In experiments on InP (P63mc), the electron mass is 0.078 m_e (nanostructure, along c, magneto-photoluminescence up to 29 T). wurtzite indium phosphide was studied in revPBE, where its electron effective mass equals 0.04 m_e. Within PBEsol, CoPd (space group P$\bar{6}$m2, hexagonal) is found to have a density of 10.78 g/cm³, a mean distance to the nearest neighbour of 2.596 Å, a lattice constant a of 2.647 Å, a lattice constant c of 4.198 Å and a mean distance from the Co site to its 12 nearest neighbours of 2.622 Å. Measurements on Cu2FeSnSe4 (I-42m) find a density of 5.6 g/cm³ (tetragonal) and a = 5.664, c = 11.33 Å (stannite, 300 K). CFTSe (space group I$\bar{4}$2m, tetragonal) was studied in PBEsol (remark: not the ground state), where its density equals 5.766 g/cm³, its mean distance to the nearest neighbour equals 2.401 Å, its lattice constant a equals 5.668 Å, its lattice constant c equals 11.07 Å and its mean distance from the Fe site to its 4 nearest neighbours equals 2.361 Å. AlB$_{5}$N$_{3}$Sb$_{3}$ (space group C2, monoclinic) was studied in HSE06@PBE, where its calculated smallest direct gap equals 1.463 eV. SrCaTi2O6 (space group I-42m) was studied in PBE (remark: doubtful: it includes the strain energy of another functional's geometry), where its formation energy equals -3.10 eV/atom. Within PBE, NiMgZn2 (space group P4/mmm) is found to have a volume of 14.6 Å³/atom. Measurements on unstrained WO3 (P21/c) find a smallest direct gap of 3.5 eV (direct optical gap, photoelectrochemical). cubic tungsten trioxide ([110] axis strained uniaxially by -2%) was studied in B3LYP, where its calculated smallest direct gap equals 2.985 eV. ordered Ge$_{0.75}$Si$_{0.25}$ (space group P3m1, trigonal) (biaxially strained by +2.4% in the (0001) plane) was studied in Tersoff (force field), where its volume equals 22.8 Å³/atom. A 2D form of ordered Sn$_{0.5}$Ge$_{0.5}$Bi$_{2}$Se$_{4}$ was studied in HSE06+D3(BJ) (remark: doubtful), where its ionization potential equals 5.93 eV. GeO2 (space group I4/m) was studied in PBE+D3(BJ), where its energy relative to the rutile structure equals 64.49 meV/atom. Within PBE, Ti$_{3}$Ir$_{3}$Ge$_{2}$Si (space group P3, trigonal) is found to have a density of states within about 0.2 eV of the Fermi level of 0.656 states/eV per atom. Within PBE, ordered Si$_{0.1}$Ge$_{0.9}$ (space group Imm2, orthorhombic) is found to have a density of 4.804 g/cm³, a mean distance to the nearest neighbour of 2.470 Å, a lattice constant a of 4.058 Å, a lattice constant b of 20.27 Å, a lattice constant c of 5.729 Å and a mean distance from the Si site to its 4 nearest neighbours of 2.445 Å.